DFT results

SevenNet-0+D3(BJ) (machine-learned potential) predicts that ordered Hf0.5Ti0.5NCl (space group Pmm2) has a mean atomic volume of 18 Å3/atom.
Experimentally, As2Te3 (C2/m) has a volume of 28.25 Å³/atom (diffraction). PBE+D3(BJ) predicts that As2Te3 (space group C2/m) has a mean atomic volume of 27 Å3/atom.
DFT-PBE gives ordered Ta0.5Nb0.5C (space group P-6m2) (ordered, space group P-6m2, 100% unlike pairs) a mean atomic volume of 13 Å3/atom.
When unstrained ZrP2 (Pnma) is measured, the volume is 16.69 Å³/atom (diffraction). DFT-r2SCAN gives ZrP2 (space group Pnma) (+3% [010] uniaxial strain) a mean atomic volume of 17 Å3/atom.
DFT-PBE gives HfMoO4 (space group P21) a mean atomic volume of 11 Å3/atom.
MACE-MPA-0 (machine-learned potential) gives KFe2S6 (space group Fd-3m) (remark: not the ground state) a mean atomic volume of 20 Å3/atom.
DFT-PBEsol predicts that ordered GeS0.25Se0.75 (space group Pmmm) has a mean atomic volume of 21 Å3/atom.
Experiment gives TiSi2 (Fddd) a volume of 14.14 Å³/atom (diffraction). MACE-MPA-0 (machine-learned potential) gives hexagonal C40 TiSi2 a mean atomic volume of 14 Å3/atom.
MACE-MPA-0 (machine-learned potential) predicts that Ti6InAlC2 (space group P4/mmm) has a mean atomic volume of 15 Å3/atom.
DFT-PBE gives KLuTi2O6 (space group Amm2) a mean atomic volume of 12 Å3/atom.
DFT-PBE gives TiTaAl6 (space group Cmmm) (+1.5% equibiaxial strain in (010)) a mean atomic volume of 16 Å3/atom.
DFT-PBE predicts that ordered Cu2Sn0.5Si0.5O4 (space group P2/m) has a mean atomic volume of 11 Å3/atom.
Experimentally, unstrained Sn (Fd-3m) has a volume of 34.19 Å³/atom (diffraction). GFN1-xTB (tight binding) predicts that alpha-Sn (space group Fd-3m) (-0.5% equibiaxial strain in (111)) has a mean atomic volume of 34 Å3/atom.
RPBE gives VMnZn (space group Ama2) a mean atomic volume of 13 Å3/atom.
MACE-MPA-0 (machine-learned potential) predicts that In6Te7 (space group P21/m) has a mean atomic volume of 33 Å3/atom.
PBE+D3 gives BaLi2 (space group P6/mmm) a mean atomic volume of 38 Å3/atom.
PBE+D3(BJ) gives ordered SnS1.25Se0.75 (space group Cm) (+1.5% [010] uniaxial strain) a mean atomic volume of 24 Å3/atom.
r²SCAN+D3(BJ) gives NbTiS4 (space group P-3m1) a mean atomic volume of 19 Å3/atom.
DFT-r2SCAN gives ordered GaP0.2As0.8 (space group R3m) a mean atomic volume of 22 Å3/atom.
DFT-r2SCAN gives ordered Zr0.8Hf0.2O2 (space group Immm) a mean atomic volume of 11 Å3/atom.
MACE-MPA-0 (machine-learned potential) predicts that Sr2TiRuO6 (space group I4/m) has a mean atomic volume of 12 Å3/atom.
DFT-PBEsol predicts that Fe3CoB4 (space group Pc) has a mean atomic volume of 8 Å3/atom.
Experimentally, SnO2 (P42/mnm) has a volume of 11.91 Å³/atom (diffraction). SevenNet-0 (machine-learned potential) gives scrutinyite-type SnO2 a mean atomic volume of 12 Å3/atom.
MACE-MPA-0+D3(BJ) (machine-learned potential) gives BaMg2P2 (space group P-3m1) (-1.2% equibiaxial strain in (10-10)) a mean atomic volume of 24 Å3/atom.